Simulation summary

When ZrTaW2Si2 (Fmm2) is calculated with PET-OMat-S (machine-learned potential), the Hill shear modulus is 102.2 GPa, the isotropic Young's modulus in the Voigt–Reuss–Hill (VRH) scheme is 264.5 GPa, the Poisson's ratio νH in the Hill approximation is 0.294, the isotropic aggregate VP is 5.386 km s⁻¹, the transverse sound velocity vt of the polycrystalline aggregate is 2.907 km s⁻¹ and the elastic-constant Debye temperature TD is 383.9 K.
When HfFeIrGa (F-43m) is calculated with MACE-MPA-0 (machine-learned potential), the isotropic aggregate VP is 4.571 km s⁻¹, the transverse sound velocity vt of the polycrystalline aggregate is 2.384 km s⁻¹ and the elastic-constant Debye temperature TD is 322.4 K.
We ran HSE06 hybrid DFT on LaPt (P6_3/mmc) and found that its theoretical electronic band gap is 0.00 eV. Measurements on LaPt (Cmcm) find a band gap of 0 eV (a metal, no gap).
When Sr2IrZnC (P4/mmm) is calculated with HSE06 hybrid DFT (remark: doubtful: it includes the strain energy of another functional's geometry), the enthalpy of formation is -0.19 eV per atom.
When ordered Sc0.2Ga0.8N (I-4m2) is calculated with PET-OMat-S+D3(BJ) (machine-learned potential), the wavenumber of the lowest-lying optical phonon at the Brillouin zone centre (negative if imaginary) is 100.2 cm^-1, the average lattice thermal conductivity at 300 K is 74.54 W/m-K, the κph(300 K) perpendicular to the c axis is 92.22 W/m-K and the lattice thermal conductivity (κxx + κyy + κzz)/3 at 300 K with one isotope per element is 82.10 W/m-K.
We ran GGA-PBEsol on CuHf3N4 (Pm-3m) and found that its average volume per atom is 11.0 Å^3/atom.
We ran r2SCAN meta-GGA on Sc2HfInC (P4/mmm) (uniaxially strained by +0.5% along [110]) and found that its density of states N(E) averaged over approximately EF ± 0.2 eV is 0.392 states/eV per atom, its E(ε) − E(0) is 0.309 meV/atom and its stress along the uniaxial loading direction (positive for tension) is 1.052 GPa.
We ran GGA-PBEsol on ordered Mg0.75Zn0.25O (P3m1) (uniaxially strained by -1% along [0001]) and found that its theoretical Eg (direct) is 2.102 eV.
When Ag3PdNi (P2/m) is calculated with HSE06 hybrid DFT (remark: doubtful), the average volume per atom is 16.1 Å^3/atom.
When Si5C3 (R3m) (+1% uniaxial strain along [0001]) is calculated with r2SCAN meta-GGA, the mean strain normal to the load axis is -0.142 %.
We ran r2SCAN meta-GGA on Cd3Hg2S4Te (Imm2) (remark: without LO-TO splitting) and found that its highest Γ-point phonon frequency is 268 cm^-1.
When RbK2LuBr6 (R3) is calculated with MACE-MPA-0 (machine-learned potential), the Hill shear modulus is 4.21 GPa, the isotropic Young's modulus in the Voigt–Reuss–Hill (VRH) scheme is 11.25 GPa, the c11 is 18.63 GPa, the c12 is 9.87 GPa, the c13 is 9.06 GPa and the c33 is 12.62 GPa.
When ordered InTe0.5Se0.5 (Cm) (uniaxially strained by +3% along [010]) is calculated with r²SCAN+D3(BJ), the E(ε) − E(0) is 3.569 meV/atom and the stress along the uniaxial loading direction (positive for tension) is 1.273 GPa.
When Hg2ZnSeTe2 (I-4m2) is calculated with GGA-PBEsol, the c44 is 23.36 GPa, the Poisson's ratio νH in the Hill approximation is 0.344, the isotropic aggregate VP is 3.083 km s⁻¹, the transverse sound velocity vt of the polycrystalline aggregate is 1.503 km s⁻¹ and the elastic-constant Debye temperature TD is 161.2 K.
We ran GGA-PBEsol on MgS (I-4m2) (in the unit cell of MnS) and found that its frequency of the highest optical mode at Γ in the computed cell is 442.0 cm^-1.
We ran HSE06 hybrid DFT on rutile GeO2 (P4_2/mnm) (uniaxially strained by +0.8% along [110]) and found that its theoretical Eg (direct) is 3.641 eV. Measurements on unstrained GeO2 (rutile, P42/mnm) find a band gap of 4.68 eV (10 K, optical absorption).